Computed values

## W3Mo (No. 166), +3.6% (11-20) biaxial strain, out-of-plane dimension fixed
r²SCAN results
mean distance to the nearest neighbour: 2.776 Å
shortest distance from Mo to its first shell of neighbours: 2.776 Å
longest distance from Mo to its first shell of neighbours: 2.849 Å

## Li2LaAl (No. 225)
r²SCAN results
volume: 21.5 Å³/atom

## BiSbSe3 (No. 9), under biaxial strain of -1% in the (100) plane
GGA-PBE results
lattice constant a: 10.96 Å
lattice constant b: 7.884 Å
lattice constant c: 7.241 Å
density: 6.250 g/cm³
mean distance to the nearest neighbour: 2.722 Å
shortest distance from Sb to its first shell of neighbours: 2.677 Å

## Sn2GeSeTe2 (P-3m1)
GGA-PBEsol results
remark: without LO-TO splitting
highest zone-center phonon: 160 cm-1

## Sn2Ge2SeSTe2 (No. 6), under biaxial strain of -3% in the (001) plane
HSEsol results
remark: doubtful: the step to a band edge, which was taken from another method's bands, may not hold here
calculated band gap: 0.30 eV

## Li2Pt (No. 191)
DFT-LDA results
volume: 12.8 Å³/atom
measured: volume 13.52 Å³/atom (diffraction)

## In2GaAlS6 (No. 146)
MACE-MPA-0 (machine-learned potential) results
shear modulus (Hill average): 16.89 GPa
Young's modulus (Hill average): 46.96 GPa
elastic constant C11: 118.7 GPa
elastic constant C12: 71.25 GPa
elastic constant C13: 39.29 GPa
elastic constant C33: 111.4 GPa

## AuBiF4 (No. 65)
HSE06@PBE results
calculated band gap: 1.78 eV

## ScAl3O6 (No. 164)
MACE-MPA-0 (machine-learned potential) results
formation energy: -3.22 eV/atom

## Hf3ZrO8 (No. 115), under biaxial strain of +2% in the (100) plane
HSE06@PBE results
calculated smallest direct gap: 6.381 eV

## InAlAsSb (No. 46), chemically ordered, Cm
r²SCAN0 results
calculated band gap: 1.65 eV

## Fe3C2 (No. 139), under biaxial strain of +1.5% in the (001) plane
GGA-PBE results
density of states within about 0.2 eV of the Fermi level: 0.985 states/eV per atom
spin polarisation near the Fermi level: -44.64 %
largest spin moment on one atom: 2.096 μB
mean in-plane stress, positive in tension: 6.594 GPa